Task: estimate the DFT (PBE) result for monoclinic In₄Sn in C2/m (biaxial ε∥ = +1.5%, (001) plane).
Answer: atomic volume 27.8 A^3/atom

Q: What does DFT (PBE) give for a nanosheet of CoPd₅Br₂?
A: The net magnetization is 0.53 μB/atom.

Q: What does PET-OMAD-S (machine-learned potential) give for In2SbCl in R-3m (at 2 GPa)?
A: The atomic volume is 26.4 A^3/atom.

Q: What does DFT (PBEsol) give for monoclinic In₂AlN₃ in Cm?
A: The ⟨d⟩ from the In site to its 4 NNs is 2.139 Å.

Task: estimate the r2SCAN meta-GGA result for trigonal GeSn₂C₃ in P3m1.
Answer: calculated energy band gap 0.00 eV

Task: estimate the DFT (PBEsol) result for cubic ordered Sn₀.₅Ge₀.₅ in F-43m (under an applied pressure of 4 GPa).
Answer: average DOS within approximately ±0.2 eV of the Fermi level 0.022 states/eV per atom

Task: estimate the MACE-MPA-0 (machine-learned potential) result for trigonal CdGeN₂ in P3m1 (biaxial ε∥ = +2%, (10-10) plane).
Answer: E_strained − E_unstrained 7.660 meV/atom and mean in-plane stress σ∥ (positive = tensile) 4.369 GPa

Task: estimate the PBE0@PBE result for rhombohedral BiAlS₃ in R3c.
Answer: calculated minimum direct band gap 3.205 eV

Task: estimate the MACE-MPA-0+D3(BJ) (machine-learned potential) result for monoclinic CuAsBr₄ in C2/m (under an applied pressure of 1 GPa).
Answer: atomic volume 25.0 A^3/atom

Q: What does DFT (PBE) give for monoclinic MoVSe₄ in Pc (lattice fixed to that of ZrVSe₄)?
A: The average DOS within approximately ±0.4 eV of the Fermi level is 0.742 states/eV per atom, the DOS spin polarization near EF is 30.83 % and the largest single-site spin moment (m_max) is 1.607 μ_B.

Q: What does DFT (PBE) give for monoclinic CoPd₂NiGe₄ in Pm?
A: The average DOS within approximately ±0.2 eV of the Fermi level is 0.334 states/eV per atom.

Q: What does B3LYP give for tetragonal BaSnTi₂O₆ in P4mm?
A: The calculated energy band gap is 2.74 eV.

Task: estimate the B3LYP result for Ga2PSb in P-4m2.
Answer: calculated minimum direct band gap 1.278 eV

Task: estimate the PBE0@PBE result for Li5PS4Cl2 in Amm2.
Answer: calculated minimum direct band gap 4.662 eV

Task: estimate the DFT (PBEsol) result for rock-salt VN in Fm-3m.
Answer: ν_VRH 0.285, longitudinal sound velocity vl (polycrystalline) 9.502 km s⁻¹, polycrystalline transverse sound velocity 5.208 km s⁻¹ and θD from the mean sound velocity 848.2 K
In the lab, it shows a Debye temperature of 420 K (B1, calorimetric, computed per mole of metal atoms, not per mole of all atoms, low-temperature specific heat). In the lab, VN (Fm-3m) shows a Poisson's ratio of 0.256 (film, VRH average of measured elastic constants).

Task: estimate the SevenNet-0 (machine-learned potential) result for rhombohedral TiHf₃C₃N in R3m.
Answer: softest optical mode frequency at q = 0 (negative if unstable) 75.40 1/cm